## Pb2SSe [Pmm2], +0.5% uniaxial strain along [010]
GGA-PBE results
volume: 28.9 Å³ per atom

## Zn2SSe [P-4m2]
GGA-PBEsol results
lowest optical phonon at the zone centre (negative if imaginary): 69.89 cm⁻¹
mean electronic relative permittivity: 6.722

## In4Ga2As3Sb3 [Amm2], at 3 GPa
PBE+D4 results
density of states within about 0.4 eV of the Fermi level: 0.315 states/eV per atom

## alpha-MoSi2 [I4/mmm]
TPSS results
density of states within about 0.2 eV of the Fermi level: 0.085 states/eV per atom

## TiTaNbMo3 intermetallic [Cmm2]
GGA-PBEsol results
volume: 16.1 Å³ per atom

## fluorite-type lanthanum dihydride [Fm-3m], -0.75% uniaxial strain along [001]
GGA-PBEsol results
volume: 14.6 Å³ per atom
experiment: unstrained LaH2 (Fm-3m): volume 15.00 Å³/atom (diffraction)

## scandium aluminum nitride ScAlN2 [R-3m]
rev-vdW-DF2 results
remark: doubtful: it includes the strain energy of another functional's geometry
formation energy: -1.74 eV per atom

## alpha-lithium aluminium oxide, -1% biaxial strain in the (0001) plane
HSE06@PBE results
theoretical band gap: 8.31 eV

## Ru3Rh intermetallic [R-3m]
GGA-PBE results
lattice constant a: 2.696 Å
lattice constant c: 26.44 Å
density: 12.15 g/cm³
mean distance to the nearest neighbour: 2.680 Å

## PTeAsSe2, sheet
LAK results
remark: doubtful
electron affinity: 4.53 eV

## layered hexagonal scandium(III) nitride
GGA-PBE results
lowest optical phonon at the zone centre (negative if imaginary): 226.8 cm⁻¹

## yttrium zinc iron oxide YZnFeO4 [R3m]
PET-OMat-S (machine-learned potential) results
bulk modulus: 144 GPa

## PbSe, sheet
GGA-PBE results
ionization energy: 4.51 eV

## PtGe3Se3Te [P4/mmm]
MACE-MPA-0 (machine-learned potential) results
remark: without LO-TO splitting
highest zone-center phonon: 133 cm⁻¹

## Nb2W2S4Te3Se, two-dimensional (2D) nanosheet
DFT-LDA results
remark: doubtful
work function: 5.84 eV

## gallium aluminum arsenide GaAl4As5 [Cm]
PET-MAD-S 1.6+D3(BJ) (machine-learned potential) results
formation energy: -0.57 eV per atom

## BAlN2 [P-4m2], -1.5% biaxial strain in the (001) plane
PBE+D3(BJ) results
energy relative to the unstrained cell: 5.952 meV/atom
mean in-plane stress, positive in tension: -7.867 GPa

## zirconium tantalum carbide ZrTa4C5 [R-3m], +3% biaxial strain in the (0001) plane
GGA-PBEsol results
volume: 11.7 Å³ per atom

## magnesium copper oxide MgCuO2 [P-6m2]
GGA-PBEsol results
density of states within about 0.2 eV of the Fermi level: 0.450 states/eV per atom
mean Fermi velocity: 2.893 10⁵ m/s

## Mg3SSe2 [I-4m2]
GGA-PBE results
bulk modulus: 49 GPa

## HfGeSi2O8 [Pmmm], +3.6% uniaxial strain along [100]
PET-OMAD-S (machine-learned potential) results
volume: 9.6 Å³ per atom

## HfZrVN3 [P-3m1], P-3m1 order with 33% unlike pairs
GGA-PBE results
density of states within about 0.4 eV of the Fermi level: 0.541 states/eV per atom

## lanthanum sesquioxide (La2O3) [P-3m1], +2.4% biaxial strain in the (10-10) plane, other dimensions held
r2SCAN+D4 results
energy relative to the unstrained cell: 14.49 meV/atom
mean in-plane stress, positive in tension: 5.629 GPa

## HfZrTi2Ge4Si4 [C2], +2.4% uniaxial strain along [100]
GGA-PBE results
density of states within about 0.4 eV of the Fermi level: 0.366 states/eV per atom